First-principles data

We ran DFT-r2SCAN on ScNi4In in F-43m and found that its shear modulus is 70.6 GPa, its Young's modulus is 185 GPa, its Poisson ratio is 0.31, its density is 8.21 g/cm³, its hydrostatic bulk modulus is 164 GPa and its universal anisotropy index is 0.20.

When Ag1 Ga1 Mo2 O8 in P-3m1 is calculated with DFT-r2SCAN, the electron mass (in the ab plane) is 2.2 m_e and the electron mass (along c) is 7.2 m_e.

We ran r²SCAN + SOC on Ni1 Pd14 V1 in P4/mmm and found that its orbital moments (spins along c, V) is -0.006 μB, its orbital moments (spins along c, Ni) is 0.076 μB, its orbital moments (spins along a, V) is 0.008 μB and its orbital moments (spins along a, Ni) is 0.101 μB.

We ran DFT-r2SCAN on Al2 Ca1 La3 in Pmc21 and found that its magnetisation is 0.020 T and its spin polarisation at Fermi level is 17 %.

When Ca1 Ce1 Se4 Tl2 in P2/m is calculated with DFT-HSE06, the theoretical band gap is 0.8 eV.

When Ac1 Hg1 O3 Rb1 in P21/m is calculated with DFT-r2SCAN, the theoretical band gap is 2.8 eV.

We ran DFT-r2SCAN on ScHf5N4 in C2/m and found that its elastic constant (C44) is 112 GPa, its elastic constant (C55) is 95.8 GPa, its elastic constant (C66) is 140 GPa, its elastic constant (C15) is -10.4 GPa, its elastic constant (C25) is 13.2 GPa and its elastic constant (C35) is 22.8 GPa.

We ran DFT-r2SCAN on Au3 Hf2 in P4/nmm and found that its wavelength (dip in reflectance) is 620 nm and its reflectance (dip in reflectance) is 46 %.

We ran DFT-r2SCAN on PdP2O6 in C2/c and found that its volume is 14 Å³/atom. Measurements on PdP2O6 (Pmna) find a volume of 13.41 Å³/atom (diffraction).

We ran r²SCAN+rVV10 on Ag1 Se8 Zr4 in R-3m and found that its electrons per atom (filled shells, Ag 4d) is 9.8, its band centre from the Fermi level (filled shells, Ag 4d) is -4.28 eV, its electrons per atom (filled shells, Zr 4d) is 2.7, its electrons per atom (filled shells, Se 4p) is 4.6 and its band centre from the Fermi level (filled shells, Se 4p) is -3.52 eV.

When Al2 Cu1 Y2 in C2/m is calculated with DFT-r2SCAN, the colour CIELAB (L*) is 76, the colour CIELAB (a*) is 4, the colour CIELAB (b*) is 5 and the colour CIELAB (C*) is 7.

When Co3 Mg2 Sb1 in R-3m is calculated with DFT-r2SCAN, the plasma frequency is 2.51 eV, the rms Fermi velocity is 2.98 ×10⁵ m/s, the resistivity times mean free path is 26.6 ×10⁻¹⁶ Ω m², the lowest plasma frequency is 2.17 eV, the highest plasma frequency is 3.07 eV and the resistivity times mean free path along best axis is 18.7 ×10⁻¹⁶ Ω m².